We ran r2SCAN+rVV10 on KH₃ClF₃ (R3) and found that its E_f is -1.83 eV per atom.
We ran r²SCAN on MgSi2O5 (P2/c) and found that its E_f is -3.00 eV per atom.
When ReZrSc (I4mm) is calculated with r2SCAN+rVV10, the E_f is -0.10 eV per atom.
When LuHoO₃ (Pnma) is calculated with r²SCAN, the E_f is -3.82 eV per atom.
In the lab, Ca2Si (Pnma) shows a formation enthalpy of -168 kJ/mol (powder, 298 K, Knudsen effusion mass spectrometry and microbalance). When orthorhombic Ca₂Si (Pnma) is calculated with r2SCAN+rVV10, the E_f is -0.56 eV per atom.
We ran r²SCAN on V₃BC₂ (Cmcm) and found that its E_f is -0.67 eV per atom.
When LiLaSiS4 (I-4) is calculated with r2SCAN+rVV10, the E_f is -1.60 eV per atom.
When WGaCs₃O₆ (P1) is calculated with r²SCAN, the E_f is -2.19 eV per atom.
When CdCu₂SiSe₄ (I4̄) is calculated with r²SCAN, the E_f is -0.46 eV per atom.
When NiMnAs₂ (P3̄m1) is calculated with r²SCAN, the E_f is -0.35 eV per atom.
We ran r2SCAN+rVV10 on CaNaIBr₂ (C2/m) and found that its E_f is -1.95 eV per atom.
We ran r2SCAN+D4 on Ge₄Te₃I₂ (Cm) and found that its E_f is -0.11 eV per atom.